In experiments on Ti (P6/mmm), the shear modulus is 60 GPa (polycrystal, resonant ultrasound), the Young's modulus is 152 GPa (polycrystal, resonant ultrasound), the C11 is 178.9 GPa (300 K, measured polycrystal stiffness), the C12 is 90.2 GPa (300 K, measured polycrystal stiffness), the C13 is 60.8 GPa (300 K, measured polycrystal stiffness) and the C33 is 228.4 GPa (300 K, measured polycrystal stiffness). Within GFN1-xTB (tight binding), ω-Ti is found to have a GH of 41.72 GPa, a VRH Young's modulus of 114.2 GPa, a C11 of 239.3 GPa, a C12 of 132.5 GPa, a C13 of 80.05 GPa and a C33 of 244.6 GPa. Ta2NbP3 (P-62m) was studied in DFT (PBEsol), where its calculated bandgap energy equals 0.0 eV. CuPt-ordered InP0.5As0.5 (under biaxial strain of +2% in the (0001) plane, other dimensions fixed) was studied in DFT (PBE) (remark: without LO-TO splitting), where its ω_max(Γ) equals 277 cm-1. trigonal Nb2Mn4O9 (No. 165) was studied in PBE+U, where its magnetic moment per atom equals 0.0 μ_B/atom. trigonal V2Sn2Te5 (No. 164) was studied in rVV10, where its calculated density equals 6.109 g/cm3, its mean NN distance equals 2.938 angstrom, its a-axis length equals 4.231 angstrom, its lattice constant c equals 17.13 angstrom and its mean bond length between the Sn site and its 6 nearest neighbours equals 3.177 angstrom. Measurements on unstrained Cs2LiYCl6 (Fm-3m) find a volume of 28.82 Å³/atom (diffraction). elpasolite Cs2LiYCl6 (Fm-3m) (-1% uniaxial strain along [110]) was studied in PET-MAD-S 1.6 (machine-learned potential), where its atomic volume equals 29 A^3/atom. Within DFT (PBEsol), orthorhombic Hf2MgO5 (No. 63) (-0.8% [010] uniaxial strain) is found to have an E(ε) − E(0) of 0.536 meV atom⁻¹ and a σ_uniaxial (tensile > 0) of -1.671 GPa. In8P5As3 (Pm) was studied in DFT (PBE), where its atomic volume equals 28 A^3/atom. Nb4FeS8 (F-43m) was studied in WC, where its near-Fermi-level density of states (DOS, window half-width ≈ 0.4 eV) equals 0.703 states/eV per atom, its spin polarisation near the Fermi level equals -44.39 % and its largest atomic spin magnetic moment equals 3.376 μB. Within DFT (r2SCAN), K2NiF4-type SnBa2O4 (biaxial ε∥ = -1.5%, (001) plane) is found to have a calculated bandgap energy of 3.5 eV. A two-dimensional crystal of CaCl2 (in-plane uniaxial ε = +3%, ⊥ shortest lattice translation, other dimensions kept constant) was studied in DFT (LDA) (remark: doubtful), where its effective mass of electrons equals 0.97 m0. Experiment gives FeCo (Pm-3m) a saturation moment per atom of 2.42 μB (magnetization). Within DFT (PBE), B2 FeCo is found to have a magnetic moment per atom of 2.3 μ_B/atom. orthorhombic InAu2 (No. 38) was studied in DFT (PBE), where its largest Au–ligand distance in the first coordination shell equals 3.371 angstrom. When GaCuO2 (R-3m) is measured, the density is 6.034 g/cm³ (X-ray). 2H-GaCuO2 was studied in PBE+D3(BJ), where its calculated density equals 6.147 g/cm3, its mean NN distance equals 1.898 angstrom, its a-axis length equals 2.990 angstrom, its lattice constant c equals 11.53 angstrom and its d_min(Cu–any atom) equals 1.862 angstrom. Within DFT (LDA), tetragonal NiCoGeSi (No. 99) (fixed PtNiGeSi cell) is found to have a near-Fermi-level density of states (DOS, window half-width ≈ 0.2 eV) of 0.588 states/eV per atom, a mean Fermi speed of 3.050 10⁵ m/s and a largest atomic spin magnetic moment of 0.029 μB. TaWCN (P3m1) was studied in PET-OMat-S (machine-learned potential), where its atomic volume equals 11 A^3/atom.